With rev-vdW-DF2, we obtain for CdI2-type SiS₂ (remark: without LO-TO splitting) a highest-frequency Γ mode without LO–TO splitting of 559 cm⁻¹. Measurements on SiS2 (bulk chain structure of edge-sharing tetrahedra, Ibam) find a highest zone-centre phonon of 630 cm⁻¹ (Raman). Calculations on BaPdAlSi₂ [#107] with HSE06 (remark: without LO-TO splitting) yield a highest-frequency Γ mode without LO–TO splitting of 308 cm⁻¹. Calculations on Ga₂SbS₄ [#87] with PET-OMAD-S (machine-learned potential) (remark: without LO-TO splitting) yield a highest-frequency Γ mode without LO–TO splitting of 386 cm⁻¹. Calculations on γ′-Fe₃PtN with MACE-MPA-0 (machine-learned potential) (remark: without LO-TO splitting) yield a highest-frequency Γ mode without LO–TO splitting of 472 cm⁻¹. Calculations on Hg₂Cu₃S₃Te₂ [#160] with PBEsol (remark: without LO-TO splitting) yield a highest-frequency Γ mode without LO–TO splitting of 329 cm⁻¹. With PBEsol, we obtain for KB₂SbO₆ [#148] (remark: without LO-TO splitting) a highest-frequency Γ mode without LO–TO splitting of 1225 cm⁻¹. With LC-ωPBE+SOC, we obtain for MgGeP2 [I-42d] (remark: without LO-TO splitting) a highest-frequency Γ mode without LO–TO splitting of 433 cm⁻¹. Calculations on Ag₃BiS₄ [#121] with SevenNet-0 (machine-learned potential) (remark: doubtful: it relaxed to a cell whose proportions differ from the given one's by over 8%; without LO-TO splitting) yield a highest-frequency Γ mode without LO–TO splitting of 231 cm⁻¹. With r2SCAN, we obtain for LaZr₂Ir₂ [#139] (at a pressure of 1 GPa) (remark: without LO-TO splitting) a highest-frequency Γ mode without LO–TO splitting of 228 cm⁻¹. With PBEsol, we obtain for Zr₄Pt₂CN [#164] (remark: without LO-TO splitting) a highest-frequency Γ mode without LO–TO splitting of 520 cm⁻¹. Calculations on FeNi7 [Fm-3m] (on the lattice of FePd7) with MACE-MPA-0 (machine-learned potential) (remark: without LO-TO splitting) yield a highest-frequency Γ mode without LO–TO splitting of 89 cm⁻¹. Calculations on PtPd₂ [#164] (+2% biaxial strain parallel to (0001)) with PBEsol (remark: without LO-TO splitting) yield a highest-frequency Γ mode without LO–TO splitting of 209 cm⁻¹. With PET-OMat-S (machine-learned potential), we obtain for Pd₂In₃ [#164] (remark: without LO-TO splitting) a highest-frequency Γ mode without LO–TO splitting of 169 cm⁻¹. With PET-OMat-S (machine-learned potential), we obtain for Ag₁₀InSn [#12] (+1.5% biaxial strain parallel to (001)) (remark: without LO-TO splitting) a highest-frequency Γ mode without LO–TO splitting of 148 cm⁻¹. Calculations on CsCl-type CoAl (+3% biaxial strain parallel to (111)) with HSE03 (remark: without LO-TO splitting) yield a highest-frequency Γ mode without LO–TO splitting of 351 cm⁻¹. With r2SCAN+D4, we obtain for Cs3PS3 [R3m] (remark: without LO-TO splitting) a highest-frequency Γ mode without LO–TO splitting of 448 cm⁻¹.